[r2SCAN] LaPt₂B (P6₂22): average volume per atom = 17.8 Å^3/atom; vs experiment: volume = 17.38 Å³/atom (diffraction)
[PBEsol] Na3Mg2NbO6 (C2/m): average volume per atom = 10.9 Å^3/atom
[r2SCAN] BaYHO₂ (P3₂21): average volume per atom = 16.6 Å^3/atom
[HSE06] SiC (Iba2): average volume per atom = 10.8 Å^3/atom; vs experiment: SiC (R3m): volume = 10.36 Å³/atom (diffraction)
[r2SCAN] BaSrCaH₄Cl₂ (P4/nmm): average volume per atom = 18.8 Å^3/atom
[r2SCAN+rVV10] Zn₃Ga₂Ge₃As₈ (P4̄): average volume per atom = 22.3 Å^3/atom
[r2SCAN] GdYBiSc₃O₆(O₂)₃ (P1): average volume per atom = 12.1 Å^3/atom
[r2SCAN+rVV10] ZrPt₂Sn₃ (Pn3̄m): average volume per atom = 21.8 Å^3/atom